When A15 trimolybdenum silicide (#223) (-4.5% uniaxial strain along [001]) is calculated with r2SCAN (remark: doubtful), the electronic DOS in a window of about ±0.2 eV centered on the Fermi energy is 0.468 states/eV per atom.

We ran vdW-DF-cx on C₄₆H₅₄Si₂ (#2) (at 2 GPa) and found that its effective mass of electrons is 2.90 mₑ.

When GeC (R3m) is calculated with HSE06, the ΔE_f is 0.4 eV/atom.

When Co₆In₅Al (#65) is calculated with PBEsol, the electronic DOS in a window of about ±0.4 eV centered on the Fermi energy is 0.735 states/eV per atom, the spin polarization P close to the Fermi level is 2.92 %, the G_VRH is 52.08 GPa, the Hill Young's modulus E_H is 140.5 GPa, the largest atomic spin magnetic moment is 0.395 Bohr magnetons and the Poisson's ratio (Voigt–Reuss–Hill average) is 0.349.

We ran r2SCAN+D3(BJ) on monoclinic diarsenic tritelluride (remark: doubtful) and found that its hole conductivity effective mass (directional harmonic mean) is 0.155 mₑ. Experiment gives it a hole mass of 0.5 m_e.

When LaO₃ (#63) is calculated with r2SCAN, the electronic DOS in a window of about ±0.2 eV centered on the Fermi energy is 0.201 states/eV per atom.

We ran rev-vdW-DF2 on Te3As4 (R-3m) (remark: doubtful: the k-mesh, or the interpolation on it, may be too coarse) and found that its electronic DOS in a window of about ±0.4 eV centered on the Fermi energy is 0.211 states/eV per atom.

When TiGeSe (#129) (+0.5% uniaxial strain along [100]) is calculated with PBEsol, the strain energy E_s is 0.180 meV/atom and the uniaxial tensile stress (negative in compression) is 0.958 GPa.

When CS₁₄ (#166) (at 2 GPa) is calculated with HSE06+D3 (remark: doubtful), the effective mass of electrons is 1.48 mₑ.

We ran PBEsol on Sn7Ge5Pb2 (Cm) and found that its electronic DOS in a window of about ±0.4 eV centered on the Fermi energy is 0.125 states/eV per atom.

We ran BEEF-vdW on Ag₃CuSe₂ (#155) and found that its electronic DOS in a window of about ±0.2 eV centered on the Fermi energy is 0.067 states/eV per atom.

We ran revTPSS on UCdO4 (R-3m) and found that its cell volume per atom is 13 Å^3/atom. Experiment gives UCdO4 (Cmmm) a volume of 14.09 Å³/atom (diffraction).

When BaAlSiF (P4/nmm) is calculated with SCAN+rVV10, the ΔE_f is -1.8 eV/atom.

When Au₂InPd₇Sn₂ (#8) (at 5 GPa) is calculated with HSE06, the electronic DOS in a window of about ±0.4 eV centered on the Fermi energy is 0.300 states/eV per atom.

We ran r2SCAN on Ag₄SiGeS₆ (#1) (+1% uniaxial strain along [100]) and found that its cell volume per atom is 22 Å^3/atom.

When Nb₄Cu₃ (#139) is calculated with PBEsol, the cell volume per atom is 15 Å^3/atom.

When LiHfIrGe (#216) is calculated with MACE-MPA-0 (machine-learned potential), the cell volume per atom is 15 Å^3/atom.

We ran LDA on C10H6Cl2AuI4N2 (P-1) (-3% biaxial strain in the (001) plane) and found that its computed VBM–CBM gap is 0.0 eV.

We ran r2SCAN on Ga₅Al₃Bi₈ (#160) and found that its computed VBM–CBM gap is 0.0 eV.

We ran PBEsol on TiWCN (#160) and found that its computed VBM–CBM gap is 0.0 eV.

We ran PBEsol on Cd3HgSeTe3 (P3m1) and found that its wavenumber of the lowest-lying optical phonon at the Brillouin zone centre (negative if imaginary) is 20.08 cm⁻¹.

We ran HSE06 on Sc2SbPO6 (R3m) and found that its computed VBM–CBM gap is 4.5 eV.

We ran PBEsol on RuIrCo (#156) (at 4 GPa) and found that its computed VBM–CBM gap is 0.0 eV.

We ran PBEsol on InAlS₃ (#161) (+2% biaxial strain in the (0001) plane, other dimensions held) (remark: without LO-TO splitting) and found that its highest Γ-point phonon frequency is 340 cm⁻¹.